Computed values

AlCo3Si5 (C2/c)
functional: HSEsol
near-Fermi-level density of states (DOS, window half-width ≈ 0.4 eV): 0.339 states/eV per atom

MoPt12In3 (P4/mmm)
functional: HSE
near-Fermi-level density of states (DOS, window half-width ≈ 0.4 eV): 0.461 states/eV per atom

Ca5In (P-1)
functional: r²SCAN+SOC
near-Fermi-level density of states (DOS, window half-width ≈ 0.4 eV): 0.821 states/eV per atom

TeZr7 (Fm-3m), Te_Zr[0] center (next to 12 Zr), periodic cell with 32 atoms
functional: HSE
near-Fermi-level density of states (DOS, window half-width ≈ 0.4 eV): 0.840 states/eV per atom

LaCuGa6 (P4/mmm)
functional: BEEF-vdW
near-Fermi-level density of states (DOS, window half-width ≈ 0.4 eV): 0.281 states/eV per atom

CuGaIrPd (F-43m)
functional: HSE
near-Fermi-level density of states (DOS, window half-width ≈ 0.4 eV): 0.256 states/eV per atom

CoMo3 (Pm-3n), Ru_Co center, 1 in every 8 substituted
functional: r²SCAN
near-Fermi-level density of states (DOS, window half-width ≈ 0.4 eV): 0.869 states/eV per atom
DOS spin polarization near E_F: -16.43 %
total spin moment m_s of the cell: 15.94 μB
max. atomic spin moment m_s: 1.732 μB

AlNiRu2Ti2 (P3m1), Va_Ru[0] center (next to 3 Al, 3 Ni, 3 Ru and 5 Ti), periodic cell with 36 atoms
functional: SCAN+rVV10
near-Fermi-level density of states (DOS, window half-width ≈ 0.4 eV): 0.657 states/eV per atom

Au2CuSn (R3m), Li_Au center (10-fold site), 1 in every 16 substituted
functional: SOGGA
near-Fermi-level density of states (DOS, window half-width ≈ 0.4 eV): 0.327 states/eV per atom

MgNbNiRu (F-43m)
functional: BEEF-vdW
near-Fermi-level density of states (DOS, window half-width ≈ 0.4 eV): 0.803 states/eV per atom

CrRu2Sn (R-3m), Fe_Cr center, 1 in every 8 substituted
functional: optB88-vdW
remark: doubtful: the average over energy may be far from the value at the Fermi level itself, and can even change the other way
near-Fermi-level density of states (DOS, window half-width ≈ 0.4 eV): 0.513 states/eV per atom

Rh3W (P6_3/mmc), Mg_W center, 1 in every 6 substituted
functional: vdW-DF2
near-Fermi-level density of states (DOS, window half-width ≈ 0.4 eV): 0.740 states/eV per atom

Fe2B (I4/mcm)
functional: r²SCAN
near-Fermi-level density of states (DOS, window half-width ≈ 0.4 eV): 0.462 states/eV per atom
DOS spin polarization near E_F: -44.66 %
max. atomic spin moment m_s: 2.500 μB
measured: ordered moment = 1.9 μB (tetragonal CuAl2-type, for Fe)

C3NbTaW2 (R3m)
functional: HSE12s
near-Fermi-level density of states (DOS, window half-width ≈ 0.4 eV): 0.385 states/eV per atom

AuSiY (P6_3/mmc), Va_Y[0] center, periodic cell with 24 atoms
functional: HISS
near-Fermi-level density of states (DOS, window half-width ≈ 0.4 eV): 0.348 states/eV per atom

alpha-Sn (Fd-3m), Y substituting for Sn, 1 in 32
functional: PBEsol+SOC
remark: doubtful
near-Fermi-level density of states (DOS, window half-width ≈ 0.4 eV): 0.223 states/eV per atom

Ag3Se4Sn (Fmm2)
functional: GGA-PBEsol
near-Fermi-level density of states (DOS, window half-width ≈ 0.4 eV): 0.492 states/eV per atom

InNb4Se4Te4 (F-43m), Nb_Se[0] center, periodic cell with 52 atoms
functional: r²SCAN
remark: doubtful: the cells may differ in a second way, such as a distortion that only some of them made, so their differences needn't come from the stated change
near-Fermi-level density of states (DOS, window half-width ≈ 0.4 eV): 0.422 states/eV per atom

Ag4CsF12K3 (P422)
functional: LAK
near-Fermi-level density of states (DOS, window half-width ≈ 0.4 eV): 0.278 states/eV per atom

Co3AuSb12 (R-3), neutral Au-on-Sb antisite (next to 2 Co), 32-atom cell
functional: HSE12s
near-Fermi-level density of states (DOS, window half-width ≈ 0.4 eV): 0.235 states/eV per atom

MnRuSnTi (F-43m), Zn_Mn center, 1 in every 8 substituted
functional: r²SCAN
near-Fermi-level density of states (DOS, window half-width ≈ 0.4 eV): 0.511 states/eV per atom
DOS spin polarization near E_F: -65.62 %
total spin moment m_s of the cell: 6.816 μB
max. atomic spin moment m_s: 3.695 μB

CuInY (P-62m)
functional: optB88-vdW
near-Fermi-level density of states (DOS, window half-width ≈ 0.4 eV): 0.532 states/eV per atom

Co7Fe (Fm-3m), Va_Fe[0] center, periodic cell with 32 atoms
functional: GGA-PBEsol
near-Fermi-level density of states (DOS, window half-width ≈ 0.4 eV): 1.156 states/eV per atom
DOS spin polarization near E_F: -55.26 %
total spin moment m_s of the cell: 53.48 μB
max. atomic spin moment m_s: 2.574 μB

Hf5ZrGa2O2 (Amm2)
functional: GGA-PBEsol
near-Fermi-level density of states (DOS, window half-width ≈ 0.4 eV): 0.524 states/eV per atom
energy relative to the composition-weighted average of Zr3GaO and Hf3GaO in their Cmcm forms: 1.911 meV/atom